Computed values

* ScSb2O4Cl (#123): r²SCAN calculated band gap 1.39 eV
* CaC2N2Se2 (C2/c), +1.2% uniaxial strain along [010]: r²SCAN0 calculated band gap 5.07 eV
* LaFeSb2 (#129): r²SCAN (remark: not the ground state; doubtful) calculated band gap 0.00 eV
* Pt4S3Se5 (#156): HSE06+D3(BJ) (remark: doubtful: it relaxed to a cell whose proportions differ from the given one's by over 8%) calculated band gap 0.00 eV
* Hg2Zn2S3Se (#160): GGA-PBEsol calculated band gap 0.17 eV
* Nb4Mo (#87), +1% (001) biaxial strain: HSEsol calculated band gap 0.00 eV
* Ag3Al (#166): r²SCAN calculated band gap 0.00 eV
* ZnO2 (Pa-3), +0.5% biaxial strain in the (110) plane: mTASK calculated band gap 3.88 eV [measured: ZnO2 (Pa-3): band gap = 4.5 eV (nanostructure, optical measurement)]
* B3N2As (#155): TPSS calculated band gap 1.09 eV
* RuCoNiAl3 (#99): HSE12 calculated band gap 0.00 eV
* TaMo3Se7Te (#156), external pressure of 1.5 GPa: HSE06+D3(BJ) calculated band gap 0.00 eV
* CoSbS4 (C2/m): rVV10 calculated band gap 0.20 eV
* chalcopyrite CuBSe2: HSE calculated band gap 2.40 eV
* Cu2Al2SeS3 (#5): r²SCAN+D3(BJ) calculated band gap 2.07 eV
* InSn (#2): GGA-PBEsol calculated band gap 0.00 eV [measured: InSn (phase not stated): band gap = 0 eV (a metal, no gap)]
* RbMgBiBr6 (#149): r²SCAN calculated band gap 3.89 eV
* Ge3Si5 (#115), +3.6% (110) biaxial strain: GFN1-xTB (tight binding) calculated band gap 0.00 eV
* WNiIrRh (#119): GGA-PBEsol calculated band gap 0.00 eV
* Cu2SiSe3 (#36): r²SCAN calculated band gap 0.91 eV
* Hf2SnS3Se3 (#156), -1.5% (0001) biaxial strain: vdW-DF-C09 (remark: doubtful: the gap is so narrow that the bands may be crossed or inverted) calculated band gap 0.02 eV
* MnFeSi8 (#65): HSE12 calculated band gap 0.00 eV
* RbNa2Ce3S6 (#12): PBEsol+SOC calculated band gap 0.00 eV
* CdSiS3 (R-3): HSE calculated band gap 2.24 eV
* LuWO4 (#13): HSE calculated band gap 0.00 eV
* Al5N2As2Sb (#160): HSE calculated band gap 0.00 eV
* MoCo2 (#71), +3% (001) biaxial strain: PBEsol+DMFT calculated band gap 0.00 eV
* Na4KI5 (#71): DD-RSH-CAM calculated band gap 5.99 eV
* chalcopyrite ZnSnAs2 (I-42d): GW (G₀W₀@HSE06) calculated band gap 0.77 eV [measured: band gap = 0.7 eV]
* zircon-type yttrium orthovanadate: HSE03 calculated band gap 4.18 eV [measured: optical gap = 3.7 eV (powder, 295 K, inflection point of the photoluminescence excitation edge)]
* InGa3P3As (#38), ε_[001] = +1%, uniaxial: B1WC calculated band gap 1.73 eV
* TiAuAl (#71): vdW-DF-cx calculated band gap 0.00 eV
* PtTe2 (P-3m1), -0.5% uniaxial strain along [11-20]: HSE12+SOC calculated band gap 0.00 eV [measured: PtTe2 (layered 1T, P-3m1): band gap = 0.5 eV (monolayer, scanning tunneling spectroscopy)]